- molybdenum diphosphide in Cmc2_1, no. 36, -1.5% axial strain in the [100] direction: DFT-PBEsol (remark: without LO-TO splitting) top optical phonon 529 cm⁻¹
- cadmium aluminum sulfide in R-3m, no. 166: r²SCAN+rVV10 calculated band gap 1.9 eV [observed: CdAl2S4 (I-4): optical gap = 3.94 eV (assuming a direct transition, at 85 K, from optical transmittance and reflectance, on a single crystal)]
- MoCs2OCl5 in I4mm, no. 107: DFT-PBEsol elastic Debye temperature 140.0 K
- Mg2CoSn in P63/mmc: DFT-PBEsol lowest optical phonon at the zone centre (negative if imaginary) 82.38 cm⁻¹
- InGa2AlSb4 in R3m: AM05 volume 30 Å³ per atom
- TaMo2 in P4/nmm: HISS density of states within about 0.2 eV of the Fermi level 0.333 states/eV per atom
- Nb2Zr2CN3 in Cmmm, no. 65: PBEsol+SOC density of states within about 0.2 eV of the Fermi level 0.349 states/eV per atom
- RbAuH2 in R-3m: DFT-HSE06 calculated smallest direct gap 4.313 eV
- rutile-type zirconium oxide in P4_2/mnm, no. 136: SCAN+rVV10 volume 13 Å³ per atom [observed: ZrO2 (P21/c): volume = 11.74 Å³/atom (diffraction)]
- AuV8 in I4/mmm, no. 139: DFT-r2SCAN density of states within about 0.2 eV of the Fermi level 0.959 states/eV per atom
- Al2GaNP2 in Imm2, no. 44, at a pressure of 4.5 GPa: DFT-PBEsol lowest optical phonon at the zone centre (negative if imaginary) 122.2 cm⁻¹, mean lattice thermal conductivity at 300 K 30.07 W/(m K), mean lattice thermal conductivity at 300 K with a single isotope of each element 30.67 W/(m K)
- Nb2TaHfC2 in P3m1, no. 156: WC density of states within about 0.2 eV of the Fermi level 0.680 states/eV per atom
- ordered TiSb0.5P0.5 in P6_3/mmc, no. 194, same cell size and shape as Zr2SbP: PBEsol+DMFT largest lasting moment of a d shell in the paramagnet 0.146 μB, largest instantaneous moment of a d shell 1.640 μB, mass enhancement of the quasiparticles 1.239
- VHf3C2Si2 in P3m1, no. 156: DFT-r2SCAN density of states within about 0.2 eV of the Fermi level 0.355 states/eV per atom, spin polarisation near the Fermi level 5.13 %, largest spin moment on one atom 0.657 μB
- indium(III) arsenate in I-4, no. 82: MGGAC (remark: doubtful) hole mass (harmonic mean over directions) 4.849 m_e
- PdPtGe4 in P4/mmm, no. 123: PET-OMAD-S (machine-learned potential) elastic constant C44 5.24 GPa, Poisson's ratio (Hill average) 0.471, longitudinal speed of sound in a polycrystal 3.703 km/s, transverse speed of sound in a polycrystal 0.868 km/s, elastic Debye temperature 112.9 K
- NiCd in R-3m, no. 166: PBEsol+SOC density of states within about 0.2 eV of the Fermi level 0.896 states/eV per atom
- gamma'-molybdenum monocarbide, same cell size and shape as MoN: HISS calculated band gap 0.0 eV [observed: unstrained MoC (NaCl type, Fm-3m): band gap = 0 eV (a metal, no gap)]
- AlInBaTe4 in P4/nbm, no. 125: TM calculated smallest direct gap 1.316 eV
- PdTi2N in P6_3/mmc, no. 194: DFT-r2SCAN lattice constant a 2.966 Å, lattice constant c 13.31 Å, density 7.083 g/cm³, mean distance to the nearest neighbour 2.245 Å
- Al4AgNi2Rh in P4/mmm, no. 123: DFT-PBEsol resistivity at 300 K 13 μΩ cm
- Ru3V2Zr in P4/mmm, no. 123: DFT-r2SCAN resistivity times mean free path, ρλ (along c) 16.53 10⁻¹⁶ Ω m²
- NbBiBa2O6 in R-3, no. 148, -1% isotropic strain within the (0001) plane: MS1 energy relative to the unstrained cell 2.429 meV/atom, mean in-plane stress, positive in tension -2.220 GPa
- Sr6As3ICl2 in C2/m, no. 12: PBEsol+D3(BJ) hole mass (harmonic mean over directions) 0.576 m_e
- Ag5Y in P4/mmm: MACE-MPA-0 (machine-learned potential) (remark: without LO-TO splitting) top optical phonon 134 cm⁻¹
- BiSnIn2Au in P3m1, no. 156: DFT-PBEsol (remark: without LO-TO splitting) top optical phonon 134 cm⁻¹
- tetragonal LaVO4 in I41/amd: TM calculated band gap 3.1 eV [observed: LaVO4 (monoclinic monazite, P21/c): band gap = 3.5 eV (powder)]
- Zr3TaC in Pm-3m: HISS Poisson's ratio (Hill average) 0.260, longitudinal speed of sound in a polycrystal 5.861 km/s, transverse speed of sound in a polycrystal 3.338 km/s, elastic Debye temperature 415.9 K
- gallium orthoniobate in Pnc2, no. 30: HSE06+BSE binding energy of the lowest direct exciton 0.598 eV, energy of the lowest bright exciton 4.186 eV, refractive index at 589 nm with excitons 2.383
- Ba2Sc2Ag2S4TeSe in Amm2: DFT-PBEsol (remark: doubtful) mean electronic relative permittivity 8.413, long-wavelength refractive index (mean over directions) 2.901
- Ir2CaSiP in I4mm, no. 107: HISS volume 16 Å³ per atom
- InCo3N in Pm-3m, no. 221: PBEsol+SOC density of states within about 0.4 eV of the Fermi level 0.823 states/eV per atom, largest spin moment on one atom 0.887 μB, largest orbital moment on one atom, in size 0.043 μB